crystal, symmetry, case, measured, theory, remark, highest-frequency Γ mode without LO–TO splitting [cm-1]
rhombohedral Al2CuCo2, R3m, -, -, PET-OMat-S (machine-learned potential), without LO-TO splitting, 356
trigonal IrTe2, P-3m1, -, -, LDA, without LO-TO splitting, 180
cubic PbCsF3, -, uniaxially strained by -1% along [001], -, CHGNet 0.3.0+D3(BJ) (machine-learned potential), without LO-TO splitting, 205
hexagonal GaInSe2, P63mc, -, -, PET-OMAD-S+D3(BJ) (machine-learned potential), without LO-TO splitting, 270
monoclinic BiTlTeSe, C2/m, -, -, MACE-MPA-0 (machine-learned potential), without LO-TO splitting, 137
GaSb, -, uniaxially strained by +1% along [110], "unstrained GaSb (zinc blende, F-43m): highest zone-centre phonon 225.6 cm⁻¹ (Raman scattering)", MACE-MPA-0 (machine-learned potential), without LO-TO splitting, 199
monoclinic Hf3SiO8, C2/m, -, -, PBE, without LO-TO splitting, 804
CaH2O2, -, "2D slab, biaxial in-plane strain ε = +3%", -, PBEsol, without LO-TO splitting, 3768
rhombohedral CrTiC2, R-3m, -, -, PBE, without LO-TO splitting, 725
trigonal ZrNbGeO6, P3m1, -, -, MACE-MPA-0 (machine-learned potential), without LO-TO splitting, 678
ZnGeO2, P4/nmm, -, -, LDA, without LO-TO splitting, 618
V2MnCoAs2, R3m, -1.5% biaxial strain in the (11-20) plane, -, PET-OMat-S (machine-learned potential), without LO-TO splitting, 335
orthorhombic NaRbSe, Cmcm, -, -, WC, without LO-TO splitting, 255
tetragonal ZrSi5N8, I-4, -, -, GFN1-xTB (tight binding), without LO-TO splitting, 839
rhombohedral InScAl2N4, R3m, -, -, PET-OMAD-S (machine-learned potential), without LO-TO splitting, 711
tetragonal K3Cl2Br, I4/mmm, uniaxially strained by +1% along [110], -, PET-OMAD-S (machine-learned potential), without LO-TO splitting, 142
trigonal CdSiNCl, P3m1, -, -, LDA, without LO-TO splitting, 985
monoclinic GeSiN2O, Cc, uniaxially strained by -1% along [010], -, PBEsol, without LO-TO splitting, 981
tetragonal ZrHf3Se8, P-42m, -, -, SevenNet-0+D3(BJ) (machine-learned potential), without LO-TO splitting, 205
löllingite (FeAs2), -, -, -, vdW-DF, without LO-TO splitting, 294
NaCl-type CsF, -, under biaxial strain of +2% in the (001) plane, "CsF (Fm-3m): highest zone-centre phonon 127 cm⁻¹ (film, far-infrared transmission)", PBEsol, without LO-TO splitting, 129
tetragonal Ta2ScNa2O8, P4/mmm, -, -, MACE-MPA-0 (machine-learned potential), without LO-TO splitting, 822
trigonal AlGaAs2, P3m1, at the lattice parameters of GaAlP2, -, PBEsol, without LO-TO splitting, 409
tetragonal Pb5STe4, I4/mmm, -, -, GFN1-xTB (tight binding), without LO-TO splitting, 263